DFT results

crystal & space group & case & measured & theory & remark & result \\
\hline
pyrite-type platinum dibismuthide & Pa$\bar{3}$, no. 205 & - & - & PW91 & - & N(E) within ~0.4 eV of E$_F$ 0.408 states/eV per atom \\
Na$_2$CoRuO$_4$(010) & C2/m, no. 12 & film thickness 4.5 Å & - & GGA-PBE & - & workfunction 3.29 eV \\
rock-salt PbSe & Fm-3m & (001) surface, 9.3 Å film & PbSe (Fm-3m): electron affinity 4.2 eV & DFT-LDA & - & electron affinity 4.00 eV \\
Ga2AlP2As & P3m1 & (11-20) surface, 7.8 Å film & - & GGA-PBEsol & - & electron affinity 4.27 eV \\
LaFeSi(100) & P4/nmm, no. 129 & film thickness 8.1 Å & - & vdW-DF-C09 & doubtful: it includes the strain energy of another functional's geometry & E$_{surf}$ 1.80 J/m2 \\
wurtzite gallium arsenide & - & - & GaAs (F-43m): volume 22.59 Å³/atom (diffraction) & PET-OMAD-S+D3(BJ) (machine-learned potential) & - & average volume per atom 22.0 Å3/atom \\
BaSrO$_2$ & P4/mmm, no. 123 & - & - & GGA-PBE & - & a 3.837 angstrom; unit-cell parameter c 5.419 angstrom; calculated density 5.347 g/cm³; mean distance to the closest neighbouring atom 2.710 angstrom; minimum interatomic distance 2.710 angstrom \\
TaMo$_2$CuAl$_7$ & Cm, no. 8 & neutral Al vacancy defect (next to 7 Al, 3 Mo and 2 Ta), 33-atom cell, chemical potentials of the pure elements & - & GGA-PBEsol & - & E$_{form}$ 2.19 eV \\
SnSi$_4$Ge$_5$ & Imm2, no. 44 & - & - & GGA-PBE & - & theoretical electronic band gap 0.31 eV \\
AlCu(001) & Pmmn, no. 59 & film thickness 10.3 Å & - & r²SCAN & doubtful: it includes the strain energy of another functional's geometry & E$_{surf}$ 1.48 J/m2 \\
Ta3Al5 & Pmmm & under +1.2% of biaxial strain in the (010) plane & - & r²SCAN & - & N(E) within ~0.4 eV of E$_F$ 0.436 states/eV per atom \\
CoPdNiSi$_6$(100) & Imm2, no. 44 & film thickness 7.7 Å & - & GGA-PBEsol & doubtful & N(E) within ~0.2 eV of E$_F$ 0.244 states/eV per atom \\
iron & I4/mmm, no. 139 & substitutional Mn, 1 out of 32 & - & MACE-MPA-0 (machine-learned potential) & doubtful & substitutional energy -0.13 eV \\
MgSn3O4 & Pmm2 & neutral Mg-on-Sn antisite (site 2 of 2), 32-atom cell, from the pure elements & - & r²SCAN+D3(BJ) & - & E$_{form}$ -2.17 eV \\
SnSi$_3$O$_8$ & Immm, no. 71 & neutral Si vacancy defect (site 1 of 2), 48-atom cell, chemical potentials of the pure elements & - & GGA-PBEsol & doubtful & E$_{form}$ 12.94 eV \\
TaNbP$_2$(010) & Pc, no. 7 & film thickness 14.1 Å & - & optB88-vdW & - & ionisation energy 3.95 eV \\